When a 2D sheet of 4H-CdI2 (layer number N = 1) is calculated with PBE+D3(BJ), the formation energy per atom is -0.81 eV per atom. We ran PBEsol on the (111) MoCo3 surface (Pm-3m) (8.2 Å thick film) and found that its electron work function is 5.24 eV. We ran LDA on a 2D sheet of ordered W0.5Mo0.5S2 (Cm) (layer number N = 1) and found that its EA is 4.25 eV. We ran PBEsol on the (11-20) SrPbTe2 surface (R-3m) (9.4 Å thick film) and found that its ionization energy is 4.66 eV. When the (001) KSbS2 surface (C2/c) (5.9 Å thick film) is calculated with HSE06@PBE, the theoretical band gap is 2.20 eV. In experiments on bulk KSbS2 (C2/c), the band gap is 1.67 eV (polycrystal, 300 K, database entry flagged as not calculated). We ran PBE on the Ga_Al defect in ZnAl2 (P-3m1) (-3% biaxial strain in the (0001) plane (cubic {111}), 25% Ga substitution) and found that its cell length a is 2.741 Å, its c is 7.299 Å, its average nearest-neighbor distance at the 12-coordinate dopant site is 2.858 Å and its atomic volume change ΔΩ/Ω_0 is 2.004 %. When the (001) surface of bcc Fe (Im-3m) (15.6 Å film) is calculated with PBE, the surface energy per unit area is 2.52 J/m2. In the lab, Fe (δ, Im-3m) shows a mean surface energy of 2.08 J/m² (solid at melting point). When YOI (P4/nmm) is calculated with r²SCAN+D3(BJ), the average volume per atom is 23.7 Å3/atom. We ran r2SCAN on the (100) ordered Zr0.5Ti0.5Si surface (P21/m) (10.3 Å thick film) and found that its density of states within about 0.2 eV of the Fermi energy is 0.525 states/eV per atom. We ran PBEsol on Ti2CO6 (C222) (remark: doubtful: the cell and its end members may not have kept one structure) and found that its formation energy referenced to the P6222 phases of TiO2 and CO2 is -109.0 meV per atom. We ran PBEsol on the (100) TiPdSi2 surface (Pmn21) (5.9 Å thick film) and found that its average nearest-neighbor distance ⟨d_NN⟩ is 2.487 Å, its film thickness (nucleus to nucleus) is 4.146 Å and its closest atom–atom distance is 2.433 Å. When zinc-blende InP (F-43m) is calculated with PBE+D3, the average volume per atom is 26.4 Å3/atom. When it is measured, the volume is 25.03 Å³/atom (diffraction).